{"formula": "MoN2W", "sg": "Pmm2", "case": "(001) biaxial strain, ε = +3%", "xc": "DFT-PBE", "length of lattice vector a [Å]": 2.955, "lattice parameter b [Å]": 2.964, "cell parameter along the c axis [Å]": 4.885, "mass density [g/cm3]": 11.95, "average nearest-neighbour interatomic distance [Å]": 2.204, "shortest bond length from N to its first coordination sphere [Å]": 2.165}
{"formula": "Cl9CsW3", "sg": "P-3", "case": "(0001) biaxial strain, ε = +1.6%", "xc": "DFT-r2SCAN", "length of lattice vector a [Å]": 9.807, "cell parameter along the c axis [Å]": 8.497, "mass density [g/cm3]": 4.709, "average nearest-neighbour interatomic distance [Å]": 2.515, "shortest bond length from Cs to its first coordination sphere [Å]": 3.517, "longest Cs bond length in the first coordination shell [Å]": 3.518}
{"formula": "GaIn2P3", "sg": "Cm", "xc": "DFT (LDA)", "length of lattice vector a [Å]": 6.960, "lattice parameter b [Å]": 12.06, "cell parameter along the c axis [Å]": 6.971, "mass density [g/cm3]": 4.721, "average nearest-neighbour interatomic distance [Å]": 2.412, "β (conventional cell) [deg]": 109.4}
{"formula": "K4O6SbTa", "sg": "P3", "case": "-4.5% uniaxial strain parallel to [0001]", "xc": "DFT-PBE", "length of lattice vector a [Å]": 6.137, "cell parameter along the c axis [Å]": 6.292, "mass density [g/cm3]": 4.492, "average nearest-neighbour interatomic distance [Å]": 2.187, "shortest bond length from K to its first coordination sphere [Å]": 2.542, "longest K bond length in the first coordination shell [Å]": 3.569}
{"formula": "BaHgO2", "sg": "R-3m", "experiment": "a = 4.099, c = 19.355 Å (powder, diffraction)", "xc": "DFT-PBE", "length of lattice vector a [Å]": 4.205, "cell parameter along the c axis [Å]": 19.61, "mass density [g/cm3]": 6.135, "average nearest-neighbour interatomic distance [Å]": 2.184, "shortest bond length from Hg to its first coordination sphere [Å]": 1.998, "longest Hg bond length in the first coordination shell [Å]": 1.998}
{"formula": "NbO6Sn2Ti", "sg": "I4mm", "case": "(001) biaxial strain, ε = +1.5%", "xc": "DFT-PBEsol", "length of lattice vector a [Å]": 5.675, "cell parameter along the c axis [Å]": 8.078, "mass density [g/cm3]": 6.053, "average nearest-neighbour interatomic distance [Å]": 2.018, "shortest bond length from O to its first coordination sphere [Å]": 1.797, "longest O bond length in the first coordination shell [Å]": 2.041}
{"formula": "Li2Si2O5", "sg": "Ccc2", "case": "+2% biaxial strain in the (001) plane", "experiment": "Li2Si2O5 (orthorhombic, Ccc2): a = 5.807, b = 14.582, c = 4.773 Å (diffraction, on the paper's own axes); unstrained Li2Si2O5 (orthorhombic, Ccc2): density 2.454 g/cm³", "xc": "DFT-PBEsol", "length of lattice vector a [Å]": 5.950, "lattice parameter b [Å]": 14.98, "cell parameter along the c axis [Å]": 4.737, "mass density [g/cm3]": 2.360, "average nearest-neighbour interatomic distance [Å]": 1.698, "shortest bond length from Si to its first coordination sphere [Å]": 1.599}
{"formula": "AsBiHf3PRu3", "sg": "P-6", "case": "10 GPa", "xc": "DFT-PBEsol", "length of lattice vector a [Å]": 6.562, "cell parameter along the c axis [Å]": 3.831, "mass density [g/cm3]": 13.41, "average nearest-neighbour interatomic distance [Å]": 2.513, "shortest bond length from P to its first coordination sphere [Å]": 2.393, "longest P bond length in the first coordination shell [Å]": 2.624}
{"formula": "NbMoCo6", "sg": "P-6m2", "xc": "DFT-r2SCAN", "length of lattice vector a [Å]": 5.085, "cell parameter along the c axis [Å]": 4.074, "mass density [g/cm3]": 9.874, "average nearest-neighbour interatomic distance [Å]": 2.458}
{"formula": "Al4PAs3", "sg": "Amm2", "xc": "DFT-PBEsol", "length of lattice vector a [Å]": 3.985, "lattice parameter b [Å]": 7.965, "cell parameter along the c axis [Å]": 11.25, "mass density [g/cm3]": 3.381, "average nearest-neighbour interatomic distance [Å]": 2.419, "shortest bond length from Al to its first coordination sphere [Å]": 2.393}
{"formula": "Ge5Si3", "sg": "R3m", "xc": "DFT-PBEsol", "length of lattice vector a [Å]": 3.940, "cell parameter along the c axis [Å]": 38.58, "mass density [g/cm3]": 4.298, "average nearest-neighbour interatomic distance [Å]": 2.399, "shortest bond length from Si to its first coordination sphere [Å]": 2.393, "longest Si bond length in the first coordination shell [Å]": 2.408}
{"formula": "HfO6RuSr2", "sg": "C2/m", "case": "(001) biaxial strain, ε = +2%", "xc": "DFT-PBE", "length of lattice vector a [Å]": 10.06, "lattice parameter b [Å]": 5.812, "cell parameter along the c axis [Å]": 5.701, "mass density [g/cm3]": 6.809, "average nearest-neighbour interatomic distance [Å]": 2.135, "shortest bond length from Sr to its first coordination sphere [Å]": 2.587}
{"formula": "C6GeSi7", "sg": "Imm2", "xc": "DFT-PBE", "length of lattice vector a [Å]": 3.099, "lattice parameter b [Å]": 23.09, "cell parameter along the c axis [Å]": 4.524, "mass density [g/cm3]": 3.501, "average nearest-neighbour interatomic distance [Å]": 1.933, "shortest bond length from C to its first coordination sphere [Å]": 1.878}
{"formula": "Al6Cu2Ru", "sg": "I4/mmm", "xc": "DFT-r2SCAN", "length of lattice vector a [Å]": 4.064, "cell parameter along the c axis [Å]": 17.57, "mass density [g/cm3]": 4.465, "average nearest-neighbour interatomic distance [Å]": 2.492, "shortest bond length from Al to its first coordination sphere [Å]": 2.473, "longest Al bond length in the first coordination shell [Å]": 2.534}
{"formula": "Co2Fe5", "sg": "Fmmm", "case": "(001) biaxial strain, ε = -2.4%", "xc": "DFT-PBE", "length of lattice vector a [Å]": 2.769, "lattice parameter b [Å]": 3.933, "cell parameter along the c axis [Å]": 28.61, "mass density [g/cm3]": 8.465, "average nearest-neighbour interatomic distance [Å]": 2.405, "shortest bond length from Fe to its first coordination sphere [Å]": 2.405}
{"formula": "Bi2Ge2Te5", "sg": "R3m", "case": "-1.5% uniaxial strain parallel to [1-100]", "experiment": "unstrained Bi2Ge2Te5 (trigonal, P-3m1): density 7.244 g/cm³ (calculated from lattice parameters)", "xc": "rev-vdW-DF2", "length of lattice vector a [Å]": 4.244, "cell parameter along the c axis [Å]": 54.20, "mass density [g/cm3]": 7.010, "average nearest-neighbour interatomic distance [Å]": 2.974, "shortest bond length from Bi to its first coordination sphere [Å]": 3.042, "longest Bi bond length in the first coordination shell [Å]": 3.287}